| Crystal | Space group | Case | Method | Result | observed |
|---|---|---|---|---|---|
| rock-salt InN | Fm-3m | - | GGA-PBE | mean atomic volume 13.1 Å3/atom | InN (P63mc): volume = 15.39 Å³/atom (diffraction) |
| BeZnSe2 | R3m | +0.5% biaxial strain in the (0001) plane | GGA-PBEsol | harmonic mean of the directional hole effective masses 0.325 m_e; E_strain 0.383 meV/atom; direction-averaged in-plane stress σ_ip (positive for tension) 0.716 GPa | - |